First-principles data

Task: estimate the PBE result for calcium cyanamide [R-3m, no. 166] (sheared by +1.5% between the [0001] and [1-100] axes).
Answer: minimum optical phonon frequency ω_min at the Γ point (imaginary modes negative) 235.6 cm⁻¹, ⟨ε∞⟩ 3.346 and directionally averaged long-wavelength refractive index 1.829

Q: What does AM05 give for Cu6AlBi [Pmm2]?
A: The computed Eg is 0.00 eV.

Q: What does optB88-vdW give for tantalum dioxide [P6_3/mmc, no. 194]?
A: The average volume per atom is 12.4 Å3/atom.
As measured, TaO2 (I41/a) has a volume of 11.31 Å³/atom (diffraction).

Task: estimate the r²SCAN result for Ga5AlN6 [R3, no. 146] (-1.6% biaxial strain parallel to (0001)).
Answer: lattice strain perpendicular to the (0001) planes 0.773 %

Task: estimate the vdW-DF-C09 result for lithium zinc phosphide [F-43m, no. 216].
Answer: polycrystalline Poisson's ratio ν (Hill average) 0.187, vL (polycrystal) 6.297 km/s, polycrystalline shear wave velocity 3.908 km/s and elastic-constant Debye temperature TD 513.8 K

Task: estimate the MACE-MPA-0 (machine-learned potential) result for Nb6InSn [Pm-3, no. 200].
Answer: minimum optical phonon frequency ω_min at the Γ point (imaginary modes negative) 74.45 cm⁻¹

Task: estimate the AM05 result for GaBAsSb [Pmm2, no. 25] (+1.5% [100] uniaxial strain) (remark: doubtful).
Answer: mean density of states in a window of roughly ±0.2 eV centred on EF 0.038 states/eV per atom

Q: What does PET-MAD-S 1.6 (machine-learned potential) give for B2Al5P2As5 [R3m, no. 160]?
A: The minimum optical phonon frequency ω_min at the Γ point (imaginary modes negative) is 48.82 cm⁻¹.

Q: What does rev-vdW-DF2 give for Ge2BiSbSe5 [R3m, no. 160]?
A: The average volume per atom is 26.2 Å3/atom.

Task: estimate the r2SCAN+SOC result for a 2D sheet of TiSTe (+3% uniaxial strain along the shortest lattice vector).
Answer: ΔE vs. the undeformed cell 6.074 meV atom⁻¹ and σ2D (uniaxial, tensile positive) 1.740 N/m

Q: What does HSE06+D3(BJ) give for cadmium metastannate [R32, no. 155]?
A: The computed direct gap Eg,dir is 2.166 eV.
As measured, CdSnO3 (Pnma) has a band gap of 3.0 eV (powder).

Task: estimate the PBEsol result for aluminum tantalate [I-4m2, no. 119].
Answer: minimum optical phonon frequency ω_min at the Γ point (imaginary modes negative) 173.1 cm⁻¹

Task: estimate the PET-OMat-S (machine-learned potential) result for Ga2PSb [P-4m2].
Answer: average volume per atom 25.2 Å3/atom

Q: What does r2SCAN+rVV10 give for Al3B4N7 [Cm] (at 2 GPa)?
A: The computed Eg is 3.27 eV.

Q: What does PET-OMAD-S (machine-learned potential) give for InGa2As3 [I-4m2, no. 119] (-1.2% biaxial strain parallel to (001))?
A: The ΔE vs. the undeformed cell is 1.922 meV atom⁻¹ and the average in-plane stress (tensile positive) is -1.046 GPa.

Q: What does LDA give for ZrMnCu2 [P4mm] (on the lattice of ZrTiCu2)?
A: The mean density of states in a window of roughly ±0.4 eV centred on EF is 1.027 states/eV per atom, the spin polarisation of the electronic states near the Fermi level is -25.31 % and the maximum site-projected spin moment is 3.354 Bohr magnetons.

Q: What does SCAN give for PbFe2HfO6 [P4/mmm, no. 123] (at 6 GPa) (remark: doubtful)?
A: The maximum site-projected spin moment is 2.127 Bohr magnetons.

Task: estimate the PBEsol result for HfZrTi2Cr8 [P3m1] (remark: doubtful: it includes the strain energy of another functional's geometry).
Answer: formation energy -0.05 eV atom⁻¹

Task: estimate the PBEsol result for Fe2Pt3Ni3 [Pmmm, no. 47].
Answer: unit-cell parameter a 3.731 Å, cell length b 3.744 Å, cell parameter along the c axis 7.215 Å, crystal density 14.38 g/cc and average nearest-neighbor distance ⟨dNN⟩ 2.577 Å

Q: What does PBEsol give for Sc3Al2N5 [R-3m] (+2.4% biaxial strain in the (0001) plane)?
A: The unit-cell parameter a is 3.132 Å, the cell parameter along the c axis is 36.76 Å, the crystal density is 4.131 g/cc, the average nearest-neighbor distance ⟨dNN⟩ is 2.166 Å, the minimum first-shell coordination distance d_min of Sc is 2.220 Å and the maximum distance from Sc to its first-shell neighbors is 2.226 Å.

Q: What does rev-vdW-DF2 give for SnSiO4 [Cmmm, no. 65] (sheared by +6.75% between the [001] and [010] axes)?
A: The computed direct gap Eg,dir is 1.603 eV.

Q: What does PBE give for MnSbO3 [C2/c] (spins ferromagnetic)?
A: The maximum site-projected spin moment is 3.402 Bohr magnetons.

Task: estimate the HSE06 result for Sn2GeSi3Sb8 [Pm, no. 6].
Answer: computed Eg 0.00 eV

Task: estimate the LDA result for VMoN2 [P6_3/mmc, no. 194] (constrained to the MnMoN2 lattice).
Answer: computed Eg 0.00 eV